Benchmark for Ba4Si3Br2 (P21/c)

Volume
- calculated, r2SCAN+rVV10: 31.8 Å³/atom
- measured: 31.82 Å³/atom (diffraction)